Simulation summary

Formula & Space group & Case & Functional & Remark & Result & lab value \\
\hline
Ga4GeC4 & P63mc & - & DFT-HSE06 & - & theoretical direct band gap 2.36 eV; theoretical band gap in the presence of spin-orbit coupling 1.51 eV; mass per unit volume 6.02 g/cm³; energy relative to competing phases 493 meV atom⁻¹ & - \\
GaOF & P4$_1$2$_1$2 & (101) slab & DFT-r2SCAN & - & ionization potential (IP) 8.53 eV & - \\
Hf4GaN2 & Cmcm & (130) surface & DFT-r2SCAN & - & r2SCAN molecular adsorption energy of H$_2$ -0.38 eV & - \\
wurtzite-stannite Cu$_2$MgSiSe$_4$ & - & (010) slab & DFT-r2SCAN & - & ionization potential (IP) 5.12 eV & - \\
TiNiAs & Pnma & - & DFT-r2SCAN & - & minimum anti-site pair energy 1.81 eV & - \\
CaNbO$_3$ & Pnma & (121) slab & DFT-PBEsol & - & surface energy 1.40 J/m2 & - \\
AgZn7Hf8F48 & P-1 & - & PBE0 & - & mean atomic volume 16.3 Å³ per atom & - \\
fergusonite-type NdTaO$_4$ & - & (010) slab & r2SCAN+rVV10 & 4f levels left out & EA (semi-local DFT) 2.84 eV; depth of the valence band maximum below the vacuum level in semilocal DFT 7.43 eV & - \\
ullmannite-type PdSbS & - & - & a learned potential, on slabs that it relaxed and DFT didn't & - & ⟨γ⟩_Wulff (MLIP-relaxed slabs, not DFT-relaxed) 0.763 J/m2; Wulff area fraction of the main facet family from slabs relaxed with a machine-learning potential but not with DFT 90 %; Wulff shape flatness (MLIP-relaxed slabs, no DFT relaxation) 1; elongation of the Wulff construction from slabs optimized with a machine learning interatomic potential but not with DFT 1; sphericity of the equilibrium crystal shape from slabs relaxed with a machine-learning potential rather than DFT 0.85 & - \\
NdY$_3$Mo$_8$O$_{30}$ & P1 & - & DFT-HSE06 & - & mass per unit volume 3.97 g/cm³; energy relative to competing phases 11 meV atom⁻¹ & - \\
Rh$_2$SnAs & P2$_1$/c & (010) slab & DFT-r2SCAN & - & workfunction 4.62 eV & - \\
Ba3SnP3 & P21/c & - & r2SCAN, of the electrons alone, at long wavelengths & - & index of refraction 3.040; refractive index anisotropy (Δn) 0.073 & - \\
Pd$_7$Au$_5$ & P$\bar{4}$m2 & - & DFT-r2SCAN & - & bulk elastic modulus 172 GPa & - \\
SrZn$_2$N$_2$ & P$\bar{3}$m1 & - & DFT-HSE06 & - & theoretical band gap 1.65 eV & band gap = 1.6 eV (powder) \\
Ca$_4$ReN$_4$ & P$\bar{1}$ & - & DFT-r2SCAN & - & enthalpy of formation -0.93 eV per atom & - \\
orthorhombic Cr$_3$C$_2$ & - & (100) slab, spin-restricted & DFT-PBEsol & - & surface energy 3.53 J/m2 & - \\
hexagonal SmPO$_4$ & - & - & the Hubbard-I limit (on PBEsol, with multiplets scaled to measurement) & - & f-ion valence in the Hubbard-I approximation 3; energy to transfer an electron from the valence band to the f shell (Hubbard-I) 4.5 eV & - \\
Sm$_3$SbO$_7$ & Cmcm & - & DFT-PBEsol & 4f moments left out & net magnetic moment μ 0.00 Bohr magnetons per atom & - \\
Cd$_{15}$PdO$_8$Te$_8$ & C2 & - & DFT-HSE06 & - & theoretical band gap 0.43 eV & - \\
Ag2HgSnTe2Se2 & P1 & - & HSE06+D3 & - & net magnetic moment μ 0.00 Bohr magnetons per atom & - \\
CdSb$_2$ & P$\bar{3}$m1 & - & r2SCAN+rVV10 & - & bulk elastic modulus 49 GPa & - \\
Cu7RuV8O32 & P1 & - & HSE06+D3 & - & mean atomic volume 10.5 Å³ per atom & - \\
Ag8Zn3Sc4VF28 & P-1 & - & DFT-HSE06 & - & theoretical direct band gap 0.33 eV & - \\
Bi$_2$SiSe$_4$ & R$\bar{3}$m & - & rev-vdW-DF2 & - & enthalpy of formation -0.25 eV per atom & - \\